Computed values

Formula	Symmetry	System	Functional	Remark	Result	experimental value
tetragonal Ta₂Ir	I4/mmm	-	PBEsol	-	density of states N(E) averaged over approximately E_F ± 0.2 eV 0.816 states/eV per atom; average Fermi velocity 5.301 10⁵ m/s; direction-averaged Drude plasma frequency 6.742 eV; ab-plane unscreened plasma frequency 6.957 eV; ħω_p,c 6.290 eV; ρ_0λ averaged over transport directions 7.135 10⁻¹⁶ Ω m²	-
tetragonal ZnPt₅P	P4/mmm	-	HSE06	without LO-TO splitting	maximum zone-center phonon frequency (no LO-TO splitting) 343 1/cm	-
rhombohedral Ta₂ZnGa₃	R3̄m	-	r2SCAN+SOC	-	average volume per atom 15 Å³ per atom	-
tetragonal BaNi₂P₂	I4/mmm	ε_biax = +3.6% in the (001) plane, all other strains zero	HSE06	doubtful: it relaxed to a cell whose proportions differ from the given one's by over 8%	density of states N(E) averaged over approximately E_F ± 0.2 eV 0.472 states/eV per atom; E_strained − E_unstrained 30.24 meV per atom; direction-averaged in-plane stress σ_ip (positive for tension) 6.626 GPa	-
orthorhombic SrYAgSe₃	Cmcm	-	LDA	-	effective mass of electrons 0.75 m_0	-
trigonal Pb₃S₂Se	P3̄m1	-	r2SCAN	-	average volume per atom 28 Å³ per atom	-
Hg2SnGeP4	I-4	-	PET-OMat-S (machine-learned potential)	-	enthalpy of formation 0.0 eV/atom	-
omega-Zr	P6/mmm	-	MS2	-	average volume per atom 23 Å³ per atom	Zr (Im-3m): volume 23.72 Å³/atom (diffraction)